First-principles data

According to DFT (r2SCAN), TaRh (P4/mmm) has an a-axis lattice constant of 2.855 angstrom, a c of 3.828 angstrom, a ρ of 15.10 g/cm^3, an average nearest-neighbour interatomic distance of 2.782 angstrom and a mean Rh–neighbor distance (12 nearest neighbors) of 2.807 angstrom.
At the hybrid DFT (HSE06) level, AgCuGa2Se2Te2 (C2) shows an a-axis lattice constant of 8.492 angstrom, a cell parameter along the b axis of 11.62 angstrom, a c of 5.971 angstrom, a ρ of 5.700 g/cm^3, an average nearest-neighbour interatomic distance of 2.521 angstrom and a β (conventional cell) of 134.3 °.
At the DFT (r2SCAN) level, SnGe3 (Cm) shows an a-axis lattice constant of 7.241 angstrom, a cell parameter along the b axis of 4.181 angstrom, a c of 7.248 angstrom, a ρ of 5.402 g/cm^3, an average nearest-neighbour interatomic distance of 2.510 angstrom and a mean Ge–neighbor distance (4 nearest neighbors) of 2.546 angstrom.
According to DFT (r2SCAN), Cd3Hg2S5 (R3m) has an a-axis lattice constant of 4.172 angstrom, a c of 51.03 angstrom, a ρ of 5.819 g/cm^3 and an average nearest-neighbour interatomic distance of 2.551 angstrom.
At the DFT (r2SCAN) level, Pb3SnS4 (R-3m) (at p = 8 GPa) shows an a-axis lattice constant of 4.043 angstrom, a c of 39.65 angstrom, a ρ of 7.710 g/cm^3, an average nearest-neighbour interatomic distance of 2.849 angstrom, a shortest Pb–neighbor distance in the first coordination shell of 2.874 angstrom and a first-shell Pb bond distance (max.) of 2.883 angstrom.
At the DFT (r2SCAN) level, TaTiMo10 (P-1) shows an a-axis lattice constant of 5.244 angstrom, a cell parameter along the b axis of 5.246 angstrom, a c of 7.055 angstrom, a ρ of 10.41 g/cm^3, an average nearest-neighbour interatomic distance of 2.714 angstrom and a shortest Mo–neighbor distance in the first coordination shell of 2.696 angstrom.
At the DFT (r2SCAN) level, YScIn2N4 (C2/m) (+2.4% (001) biaxial strain) shows an a-axis lattice constant of 11.03 angstrom, a cell parameter along the b axis of 3.417 angstrom, a c of 5.721 angstrom, a ρ of 6.607 g/cm^3, an average nearest-neighbour interatomic distance of 2.267 angstrom and a shortest In–neighbor distance in the first coordination shell of 2.244 angstrom.
According to DFT (r2SCAN), Na2LiO3 (Cm) has an a-axis lattice constant of 5.971 angstrom, a cell parameter along the b axis of 10.96 angstrom, a c of 4.939 angstrom, a ρ of 2.236 g/cm^3, an average nearest-neighbour interatomic distance of 1.823 angstrom and a β (conventional cell) of 111.9 °.
At the hybrid DFT (HSE06) level, Cs2K2Cd4AsP3 (Cm) (at p = 2 GPa) shows an a-axis lattice constant of 22.15 angstrom, a cell parameter along the b axis of 4.406 angstrom, a c of 7.631 angstrom, a ρ of 4.567 g/cm^3, an average nearest-neighbour interatomic distance of 2.892 angstrom and a shortest Cd–neighbor distance in the first coordination shell of 2.497 angstrom.
According to HSE06+D3, PbBrI (R-3m) (at p = 3 GPa) has an a-axis lattice constant of 4.368 angstrom, a c of 37.71 angstrom, a ρ of 6.620 g/cm^3, an average nearest-neighbour interatomic distance of 3.081 angstrom, a shortest I–neighbor distance in the first coordination shell of 3.165 angstrom and a first-shell I bond distance (max.) of 3.165 angstrom.
According to DFT (r2SCAN), NbVAu2 (P4/mmm) has an a-axis lattice constant of 3.950 angstrom, a c of 4.182 angstrom, a ρ of 13.69 g/cm^3, an average nearest-neighbour interatomic distance of 2.793 angstrom, a shortest V–neighbor distance in the first coordination shell of 2.793 angstrom and a first-shell V bond distance (max.) of 2.876 angstrom.
At the DFT (r2SCAN) level, Rh (R-3m) shows an a-axis lattice constant of 2.691 angstrom, a c of 19.73 angstrom, a ρ of 12.43 g/cm^3 and an average nearest-neighbour interatomic distance of 2.677 angstrom. Measurements on Rh (fcc, Fm-3m) find a density of 12.4 g/cm³ (293 K).
At the DFT (r2SCAN) level, TiGeSi2O8 (Immm) shows an a-axis lattice constant of 5.583 angstrom, a cell parameter along the b axis of 6.119 angstrom, a c of 6.195 angstrom, a ρ of 4.781 g/cm^3, an average nearest-neighbour interatomic distance of 1.811 angstrom and a shortest Ge–neighbor distance in the first coordination shell of 1.862 angstrom.
At the DFT (r2SCAN) level, Pb2SeTe (R-3m) (-3% (0001) biaxial strain) shows an a-axis lattice constant of 4.360 angstrom, a c of 45.37 angstrom, a ρ of 8.285 g/cm^3, an average nearest-neighbour interatomic distance of 3.130 angstrom, a shortest Te–neighbor distance in the first coordination shell of 3.216 angstrom and a first-shell Te bond distance (max.) of 3.219 angstrom.
According to DFT (r2SCAN), alpha-SnS (Pnma) (-2.4% biaxial strain in the (010) plane) has an a-axis lattice constant of 11.07 angstrom, a cell parameter along the b axis of 4.010 angstrom, a c of 4.445 angstrom, a ρ of 5.073 g/cm^3, an average nearest-neighbour interatomic distance of 2.629 angstrom and a shortest S–neighbor distance in the first coordination shell of 2.629 angstrom. In experiments on SnS (Pnma), a = 11.4, b = 4.091, c = 4.21 Å (diffraction, on the paper's own axes). In experiments on unstrained SnS (Pnma), the density is 5.08 g/cm³ (288 to 298 K).
According to r2SCAN+rVV10, WTe3Se8 (R-3m) (at p = 2 GPa) has an a-axis lattice constant of 7.813 angstrom, a c of 17.47 angstrom, a ρ of 6.465 g/cm^3, an average nearest-neighbour interatomic distance of 2.634 angstrom, a shortest Te–neighbor distance in the first coordination shell of 2.790 angstrom and a first-shell Te bond distance (max.) of 2.791 angstrom.
According to DFT (r2SCAN), Cs2RuO2Cl4 (I4/mmm) has an a-axis lattice constant of 7.290 angstrom, a c of 9.918 angstrom, a ρ of 3.407 g/cm^3 and an average nearest-neighbour interatomic distance of 2.439 angstrom.
According to HSE06+D3, CdI2-type SiS2 (+0.5% uniaxial deformation along [11-20]) has an a-axis lattice constant of 3.259 angstrom, a c of 5.964 angstrom, a ρ of 2.783 g/cm^3, an average nearest-neighbour interatomic distance of 2.285 angstrom, a shortest S–neighbor distance in the first coordination shell of 2.285 angstrom and a first-shell S bond distance (max.) of 2.293 angstrom. As measured, unstrained SiS2 (Ibam) has a density of 2020 kg/m³ (298 K).
At the DFT (r2SCAN) level, Zr4Mo4Al3Ga (Amm2) (+1.2% (001) biaxial strain) shows an a-axis lattice constant of 5.467 angstrom, a cell parameter along the b axis of 5.467 angstrom, a c of 14.79 angstrom, a ρ of 6.759 g/cm^3, an average nearest-neighbour interatomic distance of 2.756 angstrom and a shortest Ga–neighbor distance in the first coordination shell of 2.739 angstrom.
According to DFT (r2SCAN), GaAl3P2Sb2 (Cm) has an a-axis lattice constant of 13.59 angstrom, a cell parameter along the b axis of 4.110 angstrom, a c of 7.132 angstrom, a ρ of 3.861 g/cm^3, an average nearest-neighbour interatomic distance of 2.448 angstrom and a β (conventional cell) of 100.0 °.
At the DFT (r2SCAN) level, GaO (Imm2) (+0.5% uniaxial deformation along [010]) shows an a-axis lattice constant of 3.083 angstrom, a cell parameter along the b axis of 8.191 angstrom, a c of 4.859 angstrom, a ρ of 4.640 g/cm^3, an average nearest-neighbour interatomic distance of 1.891 angstrom and a shortest O–neighbor distance in the first coordination shell of 1.891 angstrom.
According to hybrid DFT (HSE06), InAl3As2Sb2 (Cm) has an a-axis lattice constant of 15.70 angstrom, a cell parameter along the b axis of 4.263 angstrom, a c of 7.352 angstrom, a ρ of 4.477 g/cm^3, an average nearest-neighbour interatomic distance of 2.544 angstrom and a β (conventional cell) of 117.4 °.
At the DFT (r2SCAN) level, W2GeSi3 (P4/mmm) shows an a-axis lattice constant of 4.584 angstrom, a c of 7.894 angstrom, a ρ of 10.50 g/cm^3 and an average nearest-neighbour interatomic distance of 2.598 angstrom.
According to DFT (PBEsol), MgO (F-43m) has an a-axis lattice constant of 4.572 angstrom, a ρ of 2.802 g/cm^3, an average nearest-neighbour interatomic distance of 1.980 angstrom and a mean Mg–neighbor distance (4 nearest neighbors) of 1.980 angstrom. In experiments on MgO (magnesia, Fm-3m), the density is 3.58 g/cm³.
At the DFT (r2SCAN) level, Al2CO (R-3m) (+0.75% (10-10) biaxial strain) shows an a-axis lattice constant of 3.058 angstrom, a c of 29.43 angstrom, a ρ of 3.408 g/cm^3, an average nearest-neighbour interatomic distance of 1.953 angstrom, a shortest Al–neighbor distance in the first coordination shell of 1.900 angstrom and a first-shell Al bond distance (max.) of 2.205 angstrom. When unstrained Al2CO (wurtzite, P63mc) is measured, the density is 3.09 g/cm³ (X-ray density).
At the DFT (r2SCAN) level, Sc2ZrPd3 (Immm) shows an a-axis lattice constant of 3.411 angstrom, a cell parameter along the b axis of 4.376 angstrom, a c of 15.11 angstrom, a ρ of 7.368 g/cm^3, an average nearest-neighbour interatomic distance of 2.743 angstrom and a mean Pd–neighbor distance (9 nearest neighbors) of 2.878 angstrom.
According to DFT (PBEsol), Fe5Al2 (R-3m) has an a-axis lattice constant of 4.019 angstrom, a c of 17.37 angstrom, a ρ of 6.831 g/cm^3 and an average nearest-neighbour interatomic distance of 2.407 angstrom.
According to DFT (r2SCAN), NbW (Fd-3m) has an a-axis lattice constant of 6.447 angstrom, a ρ of 13.72 g/cm^3, an average nearest-neighbour interatomic distance of 2.792 angstrom, a shortest W–neighbor distance in the first coordination shell of 2.792 angstrom and a first-shell W bond distance (max.) of 2.792 angstrom.
According to DFT (r2SCAN), L12 TiPd3 (Pm-3m) (+1.5% (111) biaxial strain) has an a-axis lattice constant of 3.919 angstrom, a ρ of 10.13 g/cm^3, an average nearest-neighbour interatomic distance of 2.749 angstrom, a shortest Pd–neighbor distance in the first coordination shell of 2.749 angstrom, a first-shell Pd bond distance (max.) of 2.794 angstrom and an ε⊥ (normal to the (111) plane) of -0.987 %. As measured, unstrained TiPd3 (Pm-3m) has a = 3.82 Å (diffraction).
According to r2SCAN+D3(BJ), InGa3Te3S (P3m1) (at p = 1.5 GPa) has an a-axis lattice constant of 3.986 angstrom, a c of 16.30 angstrom, a ρ of 5.470 g/cm^3, an average nearest-neighbour interatomic distance of 2.549 angstrom, a shortest In–neighbor distance in the first coordination shell of 2.544 angstrom and a first-shell In bond distance (max.) of 2.594 angstrom.
At the DFT (r2SCAN) level, CdTe (at p = 2 GPa) shows an a-axis lattice constant of 6.462 angstrom, a ρ of 5.909 g/cm^3, an average nearest-neighbour interatomic distance of 2.798 angstrom, a shortest Te–neighbor distance in the first coordination shell of 2.798 angstrom, a first-shell Te bond distance (max.) of 2.798 angstrom and a volumetric strain of -4.355 %. As measured, CdTe (cubic, F-43m) at ambient pressure has a density of 5.86 g/cm³. As measured, CdTe (zinc blende, F-43m) at ambient pressure has a = 6.482 Å.
According to DFT (r2SCAN), Ba2AlNbO6 (Fm-3m) (at p = 6 GPa) has an a-axis lattice constant of 7.892 angstrom, a ρ of 6.630 g/cm^3, an average nearest-neighbour interatomic distance of 2.121 angstrom, a shortest Al–neighbor distance in the first coordination shell of 1.947 angstrom, a first-shell Al bond distance (max.) of 1.947 angstrom and a volumetric strain of -3.133 %.